Calculated properties

Task: estimate the GGA-PBE result for Pb$_{3}$Cd$_{4}$Sr$_{4}$Te$_{3}$ (space group Cm, no. 8) (-1.5% (001) biaxial strain).
Answer: a-axis lattice constant 17.14 Å, lattice constant b 4.444 Å, unit-cell edge length c 14.36 Å, ρ 6.366 g/cm³, mean nearest-neighbor separation 3.100 Å and shortest Pb–neighbor distance in the first coordination shell 2.925 Å

Measurements on Te2V2O9 (Fdd2) find a = 6.794, b = 28.01, c = 7.218 Å (diffraction, on the paper's own axes).
Q: What does PBE+U give for Te$_{2}$V$_{2}$O$_{9}$ (space group Fdd2, no. 43)?
A: The a-axis lattice constant is 6.978 Å, the lattice constant b is 28.98 Å and the unit-cell edge length c is 7.244 Å.

Q: What does GGA-PBE give for AlIn$_{2}$Cu$_{3}$O$_{6}$ (space group C2/m, no. 12)?
A: The a-axis lattice constant is 11.71 Å, the lattice constant b is 3.185 Å, the unit-cell edge length c is 9.515 Å, the ρ is 5.814 g/cm³, the mean nearest-neighbor separation is 1.920 Å and the conventional unit cell angle β is 119.0 °.

Task: estimate the GGA-PBEsol result for MoW$_{2}$Ta$_{2}$N$_{5}$ (space group C2, no. 5) (6 GPa).
Answer: a-axis lattice constant 6.375 Å, lattice constant b 4.962 Å, unit-cell edge length c 6.400 Å, ρ 14.69 g/cm³, mean nearest-neighbor separation 2.167 Å and shortest N–neighbor distance in the first coordination shell 2.161 Å